Computed values

NbSSe in P-3m1, no. 164, 15% unlike-species pairs, P-3m1 ordering; GFN1-xTB (tight binding); mean atomic volume 16.7 Å3/atom
ordered Sc0.6Ga0.4N in C2/m, no. 12; DFT (PBEsol); mean atomic volume 10.5 Å3/atom
wurtzite gallium arsenide in P63mc, no. 186, at 2 GPa; PET-MAD-S 1.6 (machine-learned potential); mean atomic volume 22.2 Å3/atom [observed: GaAs (F-43m) at ambient pressure: volume = 22.59 Å³/atom (diffraction)]
face-centered cubic copper; DFT (LDA); mean atomic volume 10.9 Å3/atom [observed: volume = 11.81 Å³/atom (diffraction)]
ordered TiSi0.625Ge0.375 in P2/m, no. 10, ε_[001] = +2%, uniaxial; PET-OMAD-S (machine-learned potential); mean atomic volume 14.7 Å3/atom
MgCu2 Laves phase; EAM (force field); mean atomic volume 15.2 Å3/atom [observed: volume = 14.42 Å³/atom (diffraction)]
ordered Cd0.875Hg0.125Se in Cm, no. 8; SevenNet-0 (machine-learned potential); mean atomic volume 30.1 Å3/atom
Cs2CuGaCl6 in Fm-3m, no. 225; DFT (PBEsol); mean atomic volume 24.2 Å3/atom
rock-salt scandium nitride, at 10 GPa; DFT (r2SCAN); mean atomic volume 11.0 Å3/atom [observed: ScN (Fm-3m) at ambient pressure: volume = 10.94 Å³/atom (diffraction)]
hcp cadmium, -4.5% isotropic strain within the (0001) plane; DFT (r2SCAN); mean atomic volume 21.3 Å3/atom [observed: unstrained Cd (P63/mmc): volume = 21.59 Å³/atom (diffraction)]
wurtzite copper(I) chloride; DFT (r2SCAN); mean atomic volume 19.4 Å3/atom [observed: volume = 21.25 Å³/atom (diffraction)]
CuSbF2Br2 in P4mm, no. 99; DFT (LDA); mean atomic volume 18.7 Å3/atom